DFT results

CoFeMnNi [#65], at 1.5 GPa by MACE-MPA-0 (machine-learned potential) (remark: doubtful: it relaxed to a cell whose proportions differ from the given one's by over 8%) => atomic volume 11.4 Å³/atom
Si4Ti3Zr [#6], +1.2% (001) biaxial strain by PBEsol => atomic volume 15.5 Å³/atom
Ag2LiNaSe2 [#99] by PET-OMat-S (machine-learned potential) => atomic volume 20.9 Å³/atom
AlAsGa3In4N7 [#6] by GFN1-xTB (tight binding) => atomic volume 15.8 Å³/atom
C6Co22In [#216] by PBE => atomic volume 9.6 Å³/atom
CoGeIr [#194] by PBEsol => atomic volume 12.6 Å³/atom
Ge2O3 [#14] by PBE => atomic volume 11.4 Å³/atom
TiRuP [P-62m] by PBEsol => atomic volume 13.5 Å³/atom
Hf2Pt2SSe7 [#156], +1.5% (0001) biaxial strain by PBE+D3(BJ) => atomic volume 22.6 Å³/atom
AuPd5Sn2 [#38], at 4 GPa by PBEsol => atomic volume 15.7 Å³/atom
cubic O3PbTi, input space group Pmmm, No. 47 by LDA => atomic volume 11.7 Å³/atom [lab value: O3PbTi (P4mm): volume = 12.68 Å³/atom (298 K, diffraction)]
GeMoSi [#63], -1% (010) biaxial strain by PBE => atomic volume 14.2 Å³/atom